Computed values

* Ag2CoNiAl4 (P4mm, no. 99), fixed Ru2CoNiAl4 cell: DFT (PBEsol) total magnetic moment per atom 0.1 Bohr magnetons per atom
* NaCuCoTeSe (P3m1): r2SCAN meta-GGA total magnetic moment per atom 0.5 Bohr magnetons per atom
* Pb2Cu2Cr2TeS5 (Pm, no. 6): HSE06 hybrid DFT total magnetic moment per atom 0.5 Bohr magnetons per atom
* Hf2FeSi (Cmcm, no. 63): r2SCAN meta-GGA total magnetic moment per atom 0.1 Bohr magnetons per atom
* B2 CoFe (Pm-3m), +1.6% uniaxial strain along [001], other dimensions held: HSE12s total magnetic moment per atom 2.5 Bohr magnetons per atom [expt.: unstrained CoFe (Pm-3m): saturation moment per atom 2.5 μB (0 K)]
* Fe3Sn (P63/mmc): HSEsol total magnetic moment per atom 2.1 Bohr magnetons per atom [expt.: net moment 1.7 μB/atom (at 2 K, by SQUID magnetometry, on a single crystal)]
* Ce2GeCl2 (P-3m1, no. 164), P = 6 GPa: MS1 total magnetic moment per atom 0.4 Bohr magnetons per atom
* Fe3GaZn2 (P4/mmm): HSE06 hybrid DFT (remark: doubtful) total magnetic moment per atom 1.4 Bohr magnetons per atom
* SrMnInP (P4/nmm): r2SCAN meta-GGA total magnetic moment per atom 1.1 Bohr magnetons per atom
* Fe7Al (Fm-3m): r2SCAN meta-GGA total magnetic moment per atom 2.3 Bohr magnetons per atom
* Ag4Fe2Sn2Se7S (Pm, no. 6): HSE12s total magnetic moment per atom 0.0 Bohr magnetons per atom
* SmScSi (I4/mmm, no. 139): DFT (PBEsol) total magnetic moment per atom 2.0 Bohr magnetons per atom